Calculated properties

compound & space group & functional & remark & result & measured \\
\hline
Al1 Fe1 Ga1 Se4 & I4̄, No. 82 & r2SCAN & - & maximum atomic magnetic moment μ_max 3.36 μB; saturation magnetisation μ_0M_s 0.00 T; energy of the lowest non-ferromagnetic order relative to the ferromagnetic state -2 meV per magnetic atom & - \\
Ca1 Fe2 O24 P6 Sb1 W1 & P1, No. 1 & r2SCAN+U & - & maximum atomic magnetic moment μ_max 4.04 μB; saturation magnetisation μ_0M_s 0.23 T; energy of the lowest non-ferromagnetic order relative to the ferromagnetic state 2 meV per magnetic atom & - \\
KMn3Sb4 & P-3m1 & r2SCAN & the magnetic order is undecided & maximum atomic magnetic moment μ_max 3.95 μB; saturation magnetisation μ_0M_s 0.59 T; absolute spin polarisation at the Fermi level 46 %; energy of the lowest non-ferromagnetic order relative to the ferromagnetic state 1 meV per magnetic atom & - \\
O1 V1 & C2/m, No. 12 & r2SCAN & - & maximum atomic magnetic moment μ_max 1.56 μB; saturation magnetisation μ_0M_s 0.00 T; absolute spin polarisation at the Fermi level 0.00 % & - \\
Au5 Co15 N4 & P3̄m1, No. 164 & r2SCAN & - & maximum atomic magnetic moment μ_max 1.87 μB; saturation magnetisation μ_0M_s 1.11 T; absolute spin polarisation at the Fermi level 64 %; energy of the lowest non-ferromagnetic order relative to the ferromagnetic state 27 meV per magnetic atom & - \\
Cr1 O3 Ti1 & P1̄, No. 2 & r2SCAN+U & - & maximum atomic magnetic moment μ_max 2.46 μB; saturation magnetisation μ_0M_s 0.00 T; energy of the lowest non-ferromagnetic order relative to the ferromagnetic state -6 meV per magnetic atom & - \\
Ba4 Eu4 O15 Pt1 Zn3 & P6₃mc, No. 186 & r2SCAN & the magnetic order is undecided & maximum atomic magnetic moment μ_max 6.04 μB; saturation magnetisation μ_0M_s 0.71 T & - \\
Hf1 Mg2 N3 & C2/m, No. 12 & r2SCAN & the magnetic order is undecided & maximum atomic magnetic moment μ_max 0.18 μB; saturation magnetisation μ_0M_s 0.10 T; absolute spin polarisation at the Fermi level 32 %; energy of the lowest non-ferromagnetic order relative to the ferromagnetic state 1 meV per magnetic atom & - \\
Gd1 H1 O1 Se1 & P2₁/m, No. 11 & r2SCAN & - & maximum atomic magnetic moment μ_max 6.89 μB; saturation magnetisation μ_0M_s 0.00 T; energy of the lowest non-ferromagnetic order relative to the ferromagnetic state -3 meV per magnetic atom & - \\
Co1 P2 S6 Zn1 & P2₁, No. 4 & r2SCAN+rVV10 & - & maximum atomic magnetic moment μ_max 2.48 μB; saturation magnetisation μ_0M_s 0.00 T; energy of the lowest non-ferromagnetic order relative to the ferromagnetic state -3 meV per magnetic atom & - \\
Al1 C1 Mn3 & Pnma, No. 62 & r2SCAN & - & maximum atomic magnetic moment μ_max 2.69 μB; saturation magnetisation μ_0M_s 1.61 T; absolute spin polarisation at the Fermi level 43 %; energy of the lowest non-ferromagnetic order relative to the ferromagnetic state 56 meV per magnetic atom & Al1 C1 Mn3 (Pm-3m): saturation moment per atom 0.756 μB; Al1 C1 Mn3 (perovskite type, Pm-3m): ordered moment 1.25 μB (for Mn) \\
Nb7 O18 Rb2 & P3̄m1, No. 164 & r2SCAN & - & maximum atomic magnetic moment μ_max 0.17 μB; saturation magnetisation μ_0M_s 0.00 T; absolute spin polarisation at the Fermi level 0.00 %; energy of the lowest non-ferromagnetic order relative to the ferromagnetic state -8.5 meV per magnetic atom & - \\
Be2 Fe1 & Fd3̄m, No. 227 & r2SCAN & - & maximum atomic magnetic moment μ_max 2.45 μB; saturation magnetisation μ_0M_s 0.98 T; absolute spin polarisation at the Fermi level 36 %; energy of the lowest non-ferromagnetic order relative to the ferromagnetic state 109 meV per magnetic atom & Be2 Fe1 (P63/mmc): saturation moment per atom 0.65 μB (magnetization) \\
Ba(O2)4 & I4/m & r2SCAN & - & maximum atomic magnetic moment μ_max 0.45 μB; saturation magnetisation μ_0M_s 0.00 T; absolute spin polarisation at the Fermi level 0.00 %; energy of the lowest non-ferromagnetic order relative to the ferromagnetic state -8 meV per magnetic atom & - \\
La1 Pt1 Zr2 & P4₂/nbc, No. 133 & r2SCAN & the magnetic order is undecided & maximum atomic magnetic moment μ_max 0.25 μB; saturation magnetisation μ_0M_s 0.00 T; absolute spin polarisation at the Fermi level 0.00 %; energy of the lowest non-ferromagnetic order relative to the ferromagnetic state -4 meV per magnetic atom & - \\
MnPd15AsS15 & P1 & r2SCAN & the magnetic order is undecided & maximum atomic magnetic moment μ_max 3.78 μB; saturation magnetisation μ_0M_s 0.08 T; energy of the lowest non-ferromagnetic order relative to the ferromagnetic state -1 meV per magnetic atom & - \\